Crystal & Space group & System & Functional & Average volume per atom [Å³ per atom] & lab value \\
\hline
Li1 O3 W1 & Cc & - & r2SCAN+U & 10.3 & - \\
Se2 Sn1 & Pa$\bar{3}$ & ISPIN = 1 & r2SCAN+rVV10 & 29.0 & Se2 Sn1 (P-3m1): volume 25.74 Å³/atom (diffraction) \\
SrMg4 & Fm-3m & no spin & r2SCAN & 28.2 & SrMg4 (P63/mmc): volume 30.15 Å³/atom (diffraction) \\
CaMoO3 & P-1 & - & r2SCAN & 12.4 & CaMoO3 (Pnma): volume 11.84 Å³/atom (diffraction) \\